First-principles data

* cubic Sr in Im-3m: PBEsol cell length a 4.672 Å, density 2.854 g cm⁻³, mean distance to the closest neighbouring atom 4.046 Å, mean nearest-neighbour (NN) distance of strontium for a coordination number of 8 4.046 Å [experiment: a = 4.87 Å (β, bcc, phase stable above 547 C), density 2.52 g/cm³ (γ, bcc, high-temperature phase, actual measurement temperature unclear)]
* cubic AlSb, at p = 0.5 GPa: PBE0 calculated E_gap 2.53 eV [experiment: AlSb (zincblende, F-43m) at ambient pressure: band gap 1.62 eV]
* tetragonal ordered Ga0.5Al0.5N in P4/mmm, (001) biaxial strain, ε = +2.4%: PBEsol K0 218 GPa
* rhombohedral KScTe2 in R-3m: LAK directionally averaged hole effective mass (harmonic mean) 0.341 m_e, polycrystalline shear modulus in the Voigt-Reuss-Hill approximation 21.74 GPa, Hill Young's modulus EH 53.47 GPa, elastic stiffness constant C11 65.34 GPa, elastic stiffness constant C12 18.70 GPa
* cubic RuCoSi in F-43m: PBEsol volume 13.4 A^3/atom
* tetragonal NaAlSi in P4/nmm, (001) biaxial strain, ε = +2%: PBE+D3(BJ) volume 20.5 A^3/atom [experiment: unstrained NaAlSi (P4/nmm): volume 21.03 Å³/atom (diffraction)]
* CuIr in P4/mmm: PET-OMAD-S (machine-learned potential) lowest zone-centre optic mode frequency (negative when imaginary) 163.7 cm^-1
* tetragonal Sc2GaN3 in I4/mmm, cell parameters taken from Sc2AlN3: r2SCAN calculated E_gap 0.79 eV
* B2 RuAl in Pm-3m: r2SCAN (remark: without LO-TO splitting) highest Γ-point phonon frequency 323 cm^-1
* Ti2CGe MAX phase in P63/mmc, +1% biaxial strain in the (0001) plane: MACE-MPA-0 (machine-learned potential) volume 13.5 A^3/atom
* CaC2-I in I4/mmm, at 20 GPa: PBEsol volume 12.4 A^3/atom [experiment: CaC2 (P-1) at ambient pressure: volume 16.32 Å³/atom (diffraction)]
* In in I4/mmm, +1% biaxial strain in the (110) plane: r2SCAN volume 26.1 A^3/atom [experiment: unstrained In (I4/mmm): volume 26.02 Å³/atom (diffraction)]
* tetragonal HfTiNbN3 in I4mm: PBEsol ρ0λ within the basal plane 5.353 10⁻¹⁶ Ω m², (ρλ)_c 21.99 10⁻¹⁶ Ω m², Poisson's ratio (Voigt–Reuss–Hill average) 0.262, longitudinal sound speed in the polycrystalline material 7.268 km/s, transverse acoustic velocity vT in polycrystalline form 4.128 km/s, ΘD (elastic) 623.5 K
* trigonal ZrSiC2 in P3m1, +1.2% strain applied along the [11-20] axis: PBEsol K0 162 GPa
* TaMo in Pm-3m, on the lattice of WMo: PBE (remark: doubtful) average vF 8.427 10⁵ m/s
* In2BP2As in I-4m2: PBEsol lowest zone-centre optic mode frequency (negative when imaginary) 41.90 cm^-1
* tetragonal ordered W0.6Mo0.4 in I4/mmm: PBEsol cell length a 3.144 Å, lattice parameter c 15.72 Å, density 15.88 g cm⁻³, mean distance to the closest neighbouring atom 2.721 Å
* sphalerite ZnSe: HSE06@PBE calculated direct band gap 2.391 eV [experiment: band gap 2.7 eV (p-type)]
* trigonal SrAlSiH in P3m1, (0001) biaxial strain, ε = -2.25%: PBEsol elastic stiffness constant C33 67.52 GPa, elastic stiffness constant C44 46.48 GPa, strain energy Es 10.92 meV per atom, ⟨σ∥⟩ (tension positive) -4.247 GPa, Poisson's ratio (Voigt–Reuss–Hill average) 0.212, longitudinal sound speed in the polycrystalline material 6.093 km/s
* tetragonal PbTiO3, (001) biaxial strain, ε = +1%: PBEsol volume 12.6 A^3/atom [experiment: unstrained PbTiO3 (P4mm): volume 12.66 Å³/atom (90 K, diffraction)]
* rhombohedral ordered AlP0.25As0.75 in R3m: PBE+D3 electron effective mass 0.33 m_e
* rhombohedral SrHgO2 in R-3m: PBE volume 21.4 A^3/atom [experiment: SrHgO2 (P3221): volume 20.14 Å³/atom (diffraction)]
* cubic Na in Im-3m, at p = 6 GPa: LDA elastic stiffness constant C44 12.43 GPa, Poisson's ratio (Voigt–Reuss–Hill average) 0.405 [experiment: Na (Im-3m) at ambient pressure: C44 4.19 GPa (single crystal, 299 K, low reliability), Poisson's ratio 0.315]
* w-AlN, +0.75% strain applied along the [11-20] axis: TPSS strain energy Es 0.561 meV per atom, tension-positive uniaxial stress 2.371 GPa
* orthorhombic Ta2NbCN2 in Amm2: LDA density of states within about 0.2 eV of the Fermi energy 0.234 states/eV per atom
* tetragonal K2PdBr4 in P4/mmm: PBEsol calculated direct band gap 1.185 eV [experiment: optical gap 1.82 eV (single crystal, 8 K, optical absorption)]
* cubic Ca4S3O in Pm-3m: PET-MAD-S 1.6 (machine-learned potential) ΘD (elastic) 501.9 K
* trigonal BeZn2S3 in P3m1, (10-10) biaxial strain, ε = +2%: PBEsol (remark: without LO-TO splitting) highest Γ-point phonon frequency 564 cm^-1
* MgZn2O3 in P3m1, +1.5% uniaxial strain along [0001]: GW (G0W0@PBE) calculated E_gap 2.60 eV [experiment: MgZn2O3 (alloy, P63mc): band gap 3.99 eV (film, optical transmission)]
* Sr3SnTe4 in Pm-3m: PET-OMAD-S (machine-learned potential) (remark: doubtful: the cell and its end members may not have kept one structure) mixing enthalpy with respect to Fm-3m SnTe and Fm-3m SrTe 15.06 meV per atom
* Cu in Fm-3m, -0.75% biaxial strain in the (001) plane: LDA volume 10.7 A^3/atom [experiment: unstrained Cu (Fm-3m): volume 11.81 Å³/atom (diffraction)]
* tetragonal RuCuAl2 in P4/mmm: PET-OMat-S (machine-learned potential) lowest zone-centre optic mode frequency (negative when imaginary) 140.9 cm^-1